{"compound": "MoFeIr2B2", "space_group": "Pmn21", "method": "RPBE", "total magnetic moment per atom [Bohr magnetons per atom]": 0.34}
{"compound": "Rh3Th", "space_group": "Pm-3m, cubic", "method": "SevenNet-0 (machine-learned potential)", "modulus of rigidity (Hill average) [GPa]": 39.50, "E_VRH [GPa]": 109.9, "elastic stiffness c11 [GPa]": 227.8, "elastic stiffness c12 [GPa]": 137.1, "elastic stiffness c44 [GPa]": 36.02, "Poisson's ratio ν_H in the Hill approximation": 0.391}
{"compound": "PdAs2", "space_group": "C2/c", "system": "on the lattice of PdP2", "method": "rVV10", "calculated bandgap energy [eV]": 0.45}
{"compound": "SnLi4CO6", "space_group": "C2, monoclinic", "system": "P = 16 GPa", "method": "HSE", "calculated bandgap energy [eV]": 5.74}
{"compound": "GeSi7", "space_group": "C2/m, monoclinic", "system": "biaxially strained by -1.5% in the (010) plane", "method": "Tersoff (force field)", "strain energy E_s [meV atom⁻¹]": 5.697, "average in-plane stress (σ_xx + σ_yy)/2 (tensile > 0) [GPa]": -3.064}
{"compound": "ZnCdLi6", "space_group": "R-3m, rhombohedral", "system": "biaxially strained by -1.2% in the (0001) plane", "method": "MACE-MPA-0 (machine-learned potential)", "cell volume per atom [Å³ per atom]": 17.3}
{"compound": "rock-salt PbSe", "system": "biaxially strained by -0.8% in the (110) plane", "method": "LDA", "strain energy E_s [meV atom⁻¹]": 0.974, "average in-plane stress (σ_xx + σ_yy)/2 (tensile > 0) [GPa]": -0.811}
{"compound": "ZnTe", "space_group": "R3m, rhombohedral", "method": "SevenNet-l3i5 (machine-learned potential)", "formation energy from the elements [eV atom⁻¹]": -0.49, "observed": "ZnTe (F-43m): formation enthalpy = -120 kJ/mol (298 K, thermochemical tables)"}